Experimentally, Ge (Fd-3m) has a volume of 22.63 Å³/atom (diffraction). We ran DFT (PBE) on diamond-cubic Ge (Fd-3m) and found that its atomic volume is 24.0 Å³/atom.
We ran DFT (PBE) on SnHfSiO6 (P2) and found that its electron effective mass is 0.80 m₀.
We ran DFT (PBEsol) on Sr3CaPb2Ti2O12 (P-4) and found that its electron effective mass is 0.40 m₀.
When a (001)-oriented surface of BaAg2TiSe4 (I222) (4.2 Å thick film) is calculated with DFT (PBEsol), the E_vac − E_CBM is 4.05 eV.
We ran DFT-LDA on CdHfO3 (R3c) and found that its atomic volume is 12.3 Å³/atom.
When Ga2Al2P3As (Cm) is calculated with DFT (PBE), the unit-cell edge length a is 13.04 Å, the unit-cell parameter b is 3.934 Å, the c-axis lattice parameter is 6.814 Å, the ρ is 3.484 g/cm3, the average nearest-neighbour interatomic distance is 2.395 Å and the lattice parameter β (conventional cell) is 100.0 °.
Experimentally, Fe4N (Pm-3m) has an ordered moment of 3 μB (for Fe, corner site, approximate). When γ′-Fe4N (Pm-3m) is calculated with AM05, the average DOS within approximately ±0.4 eV of the Fermi level is 0.988 states/eV per atom, the spin polarization around the Fermi energy is -48.38 % and the largest single-site spin moment (m_max) is 2.732 μ_B.
When a neutral interstitial H atom (H(i)) in Zr3TaC4 (R-3m) (pure-element reservoirs, 32-atom supercell) is calculated with DFT (PBEsol), the defect formation energy is 0.70 eV.
We ran DFT (PBE) on ordered Li2Se0.75S0.25 (Pm-3m) and found that its one-third of the trace of the high-frequency dielectric tensor is 4.237, its direction-averaged n(0) is 2.058 and its Δn (n_e − n_o) is 0.000.
We ran GFN1-xTB (tight binding) on AlGa3SbAs3 (R3m) and found that its atomic volume is 24.6 Å³/atom.
We ran DFT (PBEsol) on a (010)-oriented surface of MgSn2O3 (P21/m) (6.0 Å thick film) and found that its E_vac − E_CBM is 3.12 eV.
In the lab, bulk FeAl (Pm-3m) shows a band gap of 0 eV (metallic, no gap). We ran PBE+rVV10L on a (110)-oriented surface of B2 FeAl (10.2 Å thick film) and found that its theoretical band gap is 0.00 eV.
In experiments on VO2 (P21/c), the work function is 4.81 eV. We ran DFT (PBE) on the (100) surface of rutile VO2 (P42/mnm) (11.3 Å film) and found that its work function Φ is 5.60 eV.
We ran DFT (PBEsol) on Nb2C (Pnma) and found that its unit-cell edge length a is 10.86 Å, its unit-cell parameter b is 3.071 Å and its c-axis lattice parameter is 4.946 Å.
We ran DFT-LDA on a (110)-oriented surface of L21 MnFe2Si (7.8 Å thick film) (remark: doubtful) and found that its work function Φ is 5.12 eV.
Experimentally, TaN (phase not stated) has a work function of 4.3 eV (film, approximate, gate metal). When a (11-20)-oriented surface of WC-type TaN (7.3 Å thick film) is calculated with DFT (PBEsol), the work function Φ is 4.49 eV.
When a neutral Ru vacancy (V(Ru)) in Ba3CaRu2O9 (P63/mmc) (pure-element reservoirs, 30-atom supercell) is calculated with DFT (PBEsol) (remark: doubtful: the cell isn't fully relaxed), the defect formation energy is 7.72 eV.
We ran optB88-vdW on a (100)-oriented surface of GeSi2 (C2/m) (17.5 Å film with H-terminated surfaces) and found that its theoretical minimum direct energy gap is 0.990 eV.
We ran revPBE+D3(BJ) on the (111) surface of pyrite-type MgTe2 (Pa-3) (8.2 Å film) and found that its work function Φ is 4.70 eV.
When a (001)-oriented surface of NaSi2 (P4132) (8.0 Å thick film) is calculated with rSCAN (remark: doubtful: it includes the strain energy of another functional's geometry), the surface energy σ is 0.57 J/m2.
We ran DFT (PBE) on a (001) film of Ni2GeSi (about 12 Å thick (on the ordered crystal's own axes), with Hf for the outermost Ge) and found that its work function Φ is 3.39 eV.
When a (10-10)-oriented surface of 2H-SiC (8.0 Å film with H-terminated surfaces) is calculated with DFT (PBEsol), the E_vac − E_VBM is 4.97 eV.
When a neutral Ge vacancy (V(Ge)) in HfGeO4 (Cmmm) (24 atoms/cell) is calculated with PBE0@PBE, the theoretical largest energy gap near the Fermi level is 2.921 eV, the theoretical energy of the lowest unoccupied state relative to the highest occupied state is 1.939 eV, the total spin magnetic moment of the cell is 3.996 μ_B and the largest single-site spin moment (m_max) is 0.604 μ_B.
We ran SCAN on B2TaNbO8 (I-4m2) (remark: doubtful: it includes the strain energy of another functional's geometry) and found that its formation enthalpy is -2.92 eV atom⁻¹.
We ran DFT-LDA on a neutral Sb-on-Ga antisite defect (Sb(Ga)) in InGaAsSb (R3m) (52 atoms/cell) and found that its average DOS within approximately ±0.4 eV of the Fermi level is 0.136 states/eV per atom.
When a neutral P-on-As antisite defect (P(As)) in Sc2AsPO8 (I-4m2) (pure-element reservoirs, 48-atom supercell) is calculated with DFT (PBE), the defect formation energy is -3.90 eV.
We ran DFT (PBE) on a (100)-oriented surface of beta-GaAlO3 (C2/m) (17.7 Å thick film) and found that its surface energy σ is 0.64 J/m2.
We ran DFT (PBEsol) on the (10-10) surface of Al6SbAs5 (P31m) (18.3 Å film) and found that its E_vac − E_CBM is 3.92 eV.
We ran DFT (PBE) on HfZrN2 (P-6m2) and found that its average DOS within approximately ±0.4 eV of the Fermi level is 0.241 states/eV per atom.
When a (10-10)-oriented surface of C14 Be2Fe (10.8 Å thick film) is calculated with DFT (PBEsol), the average nearest-neighbour interatomic distance is 2.142 Å, the height difference between the highest and lowest nuclei in the film is 9.806 Å and the smallest interatomic separation is 1.961 Å.
When MgMnTe2 (P-4m2) is calculated with DFT (PBEsol), the largest single-site spin moment (m_max) is 4.327 μ_B.
We ran PBE+D3(BJ) on Br substituting for S (Br(S)) (site 3 of 3) in ordered VS1.5Se0.5 (P3m1) (1/12 substitution) and found that its average DOS within approximately ±0.4 eV of the Fermi level is 0.534 states/eV per atom, its spin polarization around the Fermi energy is -10.79 %, its total spin magnetic moment of the cell is 4.195 μ_B and its largest single-site spin moment (m_max) is 0.764 μ_B.